Calculations on the neodymium rhodium boride NdRh3B (space group Pm-3m) with CHGNet 0.3.0 (machine-learned potential) yield a bulk modulus of 152 GPa.
Calculations on Sc4SnGeSe2 (space group P2/m) with LAK yield a volume of 22.8 Å³ per atom.
With PBEsol, we obtain for Ca4AgSnN2 (space group Amm2) (+2.4% uniaxial strain along [001], other dimensions held) a density of states within about 0.2 eV of the Fermi level of 0.299 states/eV per atom, an energy relative to the unstrained cell of 2.573 meV/atom and a uniaxial stress, positive in tension of 1.724 GPa.
With r²SCAN+D3(BJ)+SOC, we obtain for VSn3SSe7 (space group P3m1) a net moment of 0.09 μB per atom.
With PBEsol, we obtain for vanadium digermanide (VGe2) (space group Fddd) a reflectance at 589 nm of 47.87 %, a refractive index at 589 nm of 4.241, an extinction coefficient at 589 nm of 2.253, a refractive index at 193 nm of 1.363 and an extinction coefficient at 193 nm of 3.336.
Calculations on A15 trivanadium silicide (space group Pm-3n) (+0.75% shear strain between [110] and [001]) with PBEsol yield a theoretical band gap of 0.00 eV. In experiments on unstrained V3Si (Pm-3n), the band gap is 0 eV (a metal, no gap).
Calculations on Tl3SeO4F (space group I4/mcm) (+2.4% uniaxial strain along [001], other dimensions held) with r²SCAN yield a mean distance to the nearest neighbour of 2.170 Å, a shortest distance from O to its first shell of neighbours of 1.663 Å and a longest distance from O to its first shell of neighbours of 1.663 Å.
Calculations on CoPd4 (space group I4/m) (spins alternating (101) planes) with PBEsol yield a density of states within about 0.4 eV of the Fermi level of 1.586 states/eV per atom, a largest spin moment on one atom of 2.051 μB and an energy relative to the ferromagnetic start of 167.6 meV per Co atom.